DFT-PBEsol predicts that CuCN (P6mm) (under biaxial strain of -1.2% in the (11-20) plane) has a directionally averaged hole effective mass (harmonic mean) of 1.992 m0, an E(ε) − E(0) of 5.766 meV atom⁻¹ and a mean biaxial stress (tension positive) of -4.681 GPa.
DFT-r2SCAN predicts that GaFeTa2O8 (Cm) has a directionally averaged hole effective mass (harmonic mean) of 2.953 m0 and a largest local magnetic moment (spin contribution) of 4.145 μ_B.
r²SCAN+rVV10 predicts that Ge4Sb2S7 (R-3m) (remark: doubtful) has a directionally averaged hole effective mass (harmonic mean) of 0.226 m0.
mTASK predicts that CsScTe2 (P63/mmc) has a directionally averaged hole effective mass (harmonic mean) of 0.411 m0.
DFT-r2SCAN gives Cd5Zn2S6Se (R3m) (ε = -3% along [0001], all other strain components zero) a directionally averaged hole effective mass (harmonic mean) of 0.376 m0, an E(ε) − E(0) of 8.135 meV atom⁻¹ and a uniaxial stress (tension positive) of -3.338 GPa.
rev-vdW-DF2 predicts that BiAt3 (R-3) (remark: doubtful) has a directionally averaged hole effective mass (harmonic mean) of 1.233 m0.
rev-vdW-DF2 predicts that LiYI4 (C2/m) has a directionally averaged hole effective mass (harmonic mean) of 1.537 m0 and a configurational energy (P2/m ordering taken as zero) of 37.34 meV atom⁻¹.
DFT-PBEsol predicts that Cs2ZnSi (Cmcm) (-3% biaxial strain in the (001) plane) has a directionally averaged hole effective mass (harmonic mean) of 0.387 m0, an E(ε) − E(0) of 6.182 meV atom⁻¹ and a mean biaxial stress (tension positive) of -0.979 GPa.
DFT-PBEsol gives Fr4NaAg3S4 (C2/m) a directionally averaged hole effective mass (harmonic mean) of 1.093 m0.
DFT-r2SCAN gives Ba2SnTe3 (P-3m1) (remark: doubtful) a directionally averaged hole effective mass (harmonic mean) of 0.748 m0.
DFT-PBEsol predicts that Zn2GaAl3O8 (Cm) (same cell size and shape as Zn2InAl3O8) (remark: doubtful) has a directionally averaged hole effective mass (harmonic mean) of 1.798 m0.
DFT-r2SCAN gives Zn2HgS2Te (I-4m2) (at p = 6 GPa) a directionally averaged hole effective mass (harmonic mean) of 0.235 m0.
DFT-r2SCAN gives KNaBeGeCl6 (R3) (under biaxial strain of +2% in the (0001) plane, other dimensions fixed) (remark: doubtful) a directionally averaged hole effective mass (harmonic mean) of 5.166 m0.
r²SCAN+rVV10 predicts that ilmenite-type MgGeO3 (uniaxial [0001] strain of -1%) has a directionally averaged hole effective mass (harmonic mean) of 2.091 m0.
TASK gives BN (Fmm2) a directionally averaged hole effective mass (harmonic mean) of 0.930 m0.
WC gives Sr2BiSbO6 (C2/m) (remark: doubtful) a directionally averaged hole effective mass (harmonic mean) of 1.119 m0.
r²SCAN+rVV10 predicts that CdBi2S4 (R-3m) (uniaxial [1-100] strain of +1.5%) has a directionally averaged hole effective mass (harmonic mean) of 1.401 m0, an E(ε) − E(0) of 1.271 meV atom⁻¹ and a uniaxial stress (tension positive) of 1.140 GPa.
DFT-PBEsol predicts that Sr4PBiS (I4mm) has a directionally averaged hole effective mass (harmonic mean) of 0.402 m0.
r²SCAN+rVV10 gives BiS2 (C2/m) a directionally averaged hole effective mass (harmonic mean) of 0.319 m0.
DFT-r2SCAN gives CaTiN2 (I-42d) a directionally averaged hole effective mass (harmonic mean) of 1.182 m0.
DFT-PBEsol gives MgZn4O5 (Immm) (under biaxial strain of +1% in the (001) plane) (remark: doubtful) a directionally averaged hole effective mass (harmonic mean) of 0.883 m0.
DFT-r2SCAN gives CdZnTe2 (P-4m2) (uniaxial [110] strain of +2%) a directionally averaged hole effective mass (harmonic mean) of 0.224 m0, a median photon energy of the optical transitions of 4.634 eV, an E(ε) − E(0) of 1.168 meV atom⁻¹ and a uniaxial stress (tension positive) of 0.645 GPa.
r²SCAN+D3(BJ) gives GeIF3 (Cmc21) (at p = 3 GPa) (remark: doubtful) a directionally averaged hole effective mass (harmonic mean) of 1.378 m0.
DFT-PBEsol predicts that Lu2Si2O7 (Fd-3m) has a directionally averaged hole effective mass (harmonic mean) of 1.317 m0, a Hill shear modulus of 146.3 GPa, a Young's modulus (Voigt–Reuss–Hill average) of 364.9 GPa, an elastic stiffness c11 of 452.0 GPa and an elastic stiffness c12 of 134.8 GPa. Measurements on Lu2Si2O7 (C2/m) find a Young's modulus of 178 GPa.
vdW-DF-cx predicts that Hf2ZrSn2Se10 (P-3m1) has a directionally averaged hole effective mass (harmonic mean) of 0.263 m0.
OFR2 gives RbCrS2O8 (P-3) (same cell size and shape as KCrS2O8) (remark: doubtful) a directionally averaged hole effective mass (harmonic mean) of 8.298 m0.
r²SCAN+D3(BJ) predicts that Nb2Se5 (Pmmn) has a directionally averaged hole effective mass (harmonic mean) of 0.826 m0.
DFT-r2SCAN gives Ga3BP4 (I-42m) (at p = 6 GPa) a directionally averaged hole effective mass (harmonic mean) of 0.264 m0.
PBEsol+D3 gives InGaZnO4 (R3m) (remark: doubtful) a directionally averaged hole effective mass (harmonic mean) of 1.089 m0.
DFT-PBEsol predicts that Mg2Pb3S3Se2 (Imm2) (at p = 4 GPa) has a directionally averaged hole effective mass (harmonic mean) of 0.222 m0.
DFT-r2SCAN predicts that Mg4SSe2Te (C222) (uniaxial [001] strain of +0.8%) has a directionally averaged hole effective mass (harmonic mean) of 1.363 m0, an E(ε) − E(0) of 0.146 meV atom⁻¹ and a uniaxial stress (tension positive) of 0.227 GPa.
r²SCAN+D4 gives demicheleite-(I) (BiSI) a directionally averaged hole effective mass (harmonic mean) of 1.070 m0.